At the MACE-MPA-0 (machine-learned potential) level, cadmium cyanamide [R-3m, No. 166] shows an elastic tensor component C44 of 17.13 GPa, a Poisson's ratio νH in the Hill approximation of 0.381, a longitudinal sound velocity vl (polycrystalline) of 5.118 km s⁻¹, a speed of sound (shear waves, polycrystal) of 2.246 km s⁻¹ and a θD^el of 315.1 K. According to PET-OMat-S (machine-learned potential), B6PN3Sb2 [P3m1, No. 156] has a mean atomic volume of 10.8 Å³ per atom. According to PBEsol, the Pd-Pt-Ni compound Pd2PtNi3 [R-3m, No. 166] (in the unit cell of Co2PtNi3) has a mean distance to the closest neighbouring atom of 2.461 Å and a mean bond length between the Pd site and its 12 nearest neighbours of 2.536 Å. According to MS1, C18H4F4N4Te4 [P-1] (remark: doubtful) has an electron effective mass of 2.29 m0. According to SevenNet-l3i5 (machine-learned potential), Mg2Hg4SSe5 [P3m1, No. 156] has a mean atomic volume of 29.0 Å³ per atom. According to PBEsol, the Mn-Ir-Co-Al compound MnIrCoAl [P4222, No. 93] has a magnetic moment of 1.01 μB/atom. At the HISS level, the Fe-Ni compound Fe7Ni3 [C2/m, No. 12] (+2% strain along [001], no Poisson relaxation) (remark: doubtful: the cells may be in different spin or electronic states, so their differences needn't come from the stated change) shows a magnetic moment of 2.30 μB/atom. Experimentally, unstrained Fe0.7Ni0.3 (alloy) has a saturation moment per atom of 2.272 μB (2 K, mean moment, mainly bcc with minor fcc before annealing). According to HLE16, Cs2SeCl2Br4 [I4/mmm, No. 139] has a calculated E_gap of 2.37 eV. At the MACE-MPA-0 (machine-learned potential) level, RuPd4CoSi3 [Amm2] (remark: without LO-TO splitting) shows a highest optical phonon frequency at Γ of 375 1/cm. According to r2SCAN, lithium rhodium selenide (LiRhSe2) [P-3m1, No. 164] has a mean atomic volume of 18.0 Å³ per atom. According to r2SCAN, titanium tungsten nitride (Ti3WN6) [Cmc21, No. 36] (in the unit cell of Zr3WN6) has an electron effective mass of 1.44 m0. At the PBEsol level, iron platinum silicide (FePt7Si2) [I4/mmm, No. 139] shows a density of states N(E) averaged over approximately EF ± 0.2 eV of 0.526 states/eV per atom, a near-EF spin polarization of -32.49 %, a largest atomic spin magnetic moment of 3.309 μ_B, an E_MAE (easy axis > 0) of -0.180 meV/atom, a magnetocrystalline anisotropy constant K (K > 0 for an easy axis) of -1.934 MJ/m³ and a M_orb for the most magnetic atomic species of 0.016 μ_B. According to MACE-MPA-0 (machine-learned potential), SrTa7O9 [P4/mmm] has a lowest ω_opt(Γ) (< 0 if imaginary) of -51.11 1/cm. At the HSE06+D3 level, C5H3I2N [Fmm2, No. 42] (pressure: 1 GPa) shows a unit cell dimension a of 6.650 Å, a unit cell dimension b of 16.82 Å, a unit cell dimension c of 6.095 Å, a mass density of 3.224 g/cm³, a mean distance to the closest neighbouring atom of 1.331 Å and a smallest first-neighbour distance of iodine of 2.094 Å. In experiments on C5H3I2N (Fmm2), a = 6.804, b = 17.011, c = 6.196 Å (148 K, diffraction, on the paper's own axes). According to HSE06, Ba3V2O3S4 [P63, No. 173] has a formation energy of -2.36 eV atom⁻¹. At the PET-OMat-S+D3(BJ) (machine-learned potential) level, GaAl2PAs2 [Imm2, No. 44] shows a mean atomic volume of 21.9 Å³ per atom.